DFT results

Within DFT-r2SCAN, Na2NiBeGa4As3 (R3m) is found to have a formation energy of -0.4 eV per atom.
Within r2SCAN+rVV10, KPb4LaSe6 (I41/amd) is found to have a mean atomic volume of 30 A^3/atom.
TiTa3Te3I5 (R3m) was studied in r2SCAN+rVV10, where its ρ_calc equals 7.66 g/cm^3 and its E_coh equals 4.28 eV per atom.
SrB2O4 (strontium metaborate) (P21/c) was studied in DFT-r2SCAN, where its mean atomic volume equals 10 A^3/atom. Experiment gives SrB2O4 (Pbcn) a volume of 12.26 Å³/atom (293 K, diffraction).
Within DFT-r2SCAN, the (001) Nd14Cu2P6S7 surface (Pmmm) is found to have a specific surface energy of 0.6 J/m2.
Y4Te3Se (P-3m1) was studied in r2SCAN+rVV10, where its magnetic moment per atom equals 0.0 μB per atom.
the (331) Ra2Sn surface (Fm-3m) was studied in DFT-r2SCAN, where its specific surface energy equals 0.4 J/m2.
rock-salt cobaltous oxide (Fm-3m) was studied in r2SCAN+U, where its μ_0M_s equals 0.00 T and its energetic preference for ferromagnetism over the lowest-lying alternative ordering equals -69 meV per magnetic atom.
Within DFT-PBEsol, LiB (lithium monoboride) (Pmma) is found to have a magnetic moment per atom of 0.0 μB per atom.
Within DFT-PBEsol, the (001) surface of Rb3Zn4As4Br (P4/mmm) is found to have a specific surface energy of 0.3 J/m2.
Within r2SCAN+rVV10, Ni5SiTe2 (I4/mmm) is found to have a magnetic moment per atom of 0.0 μB per atom.
Within DFT-r2SCAN, RhGa3 (P42/mnm) is found to have a ρ_calc of 7.50 g/cm^3, a formation energy with respect to competing phases of 16 meV per atom, an E_coh of 3.92 eV per atom and an electronic density of states at the Fermi level N(E_F) of 0.16 per eV per atom.